Computed values

## Ga2AlN2As (space group #44)
mBEEF results
formation enthalpy: -0.50 eV/atom

## Hg4Zn4Se3S5 (space group #1)
DFT (PBEsol) results
formation enthalpy: -0.48 eV/atom

## iron diarsenide (FeAs2) (space group #140)
hybrid DFT (HSE06) results
formation enthalpy: 0.57 eV/atom
experiment: FeAs2 (Pnnm): formation enthalpy = -86 kJ/mol (powder, high-temperature calorimetry by Stolyarova)

## Ga4NP2Bi (space group R3m)
DFT (PBEsol) results
formation enthalpy: -0.04 eV/atom

## Sr3Ca5Ru2N8 (space group #1)
DFT (r2SCAN) results
formation enthalpy: -0.69 eV/atom

## PdCu4Sn (space group #216)
hybrid DFT (HSE06) results
remark: doubtful: it includes the strain energy of another functional's geometry
formation enthalpy: -0.11 eV/atom

## SrGa4S7 (space group C2/c)
vdW-DF2 results
formation enthalpy: -1.05 eV/atom

## GaIn2SbTe6 (space group Pm)
rev-vdW-DF2 results
remark: doubtful: it includes the strain energy of another functional's geometry
formation enthalpy: -0.18 eV/atom

## CaCu2Al3 (space group #191)
PET-OMAD-S (machine-learned potential) results
formation enthalpy: -0.32 eV/atom

## Zr3AuGa5 (space group P-62m)
hybrid DFT (HSE06) results
remark: doubtful: it includes the strain energy of another functional's geometry
formation enthalpy: -0.53 eV/atom

## FrPtClF5 (space group #8)
r²SCAN-L results
formation enthalpy: -1.67 eV/atom

## InGa2AsNSb (space group #1)
SevenNet-l3i5 (machine-learned potential) results
formation enthalpy: -0.03 eV/atom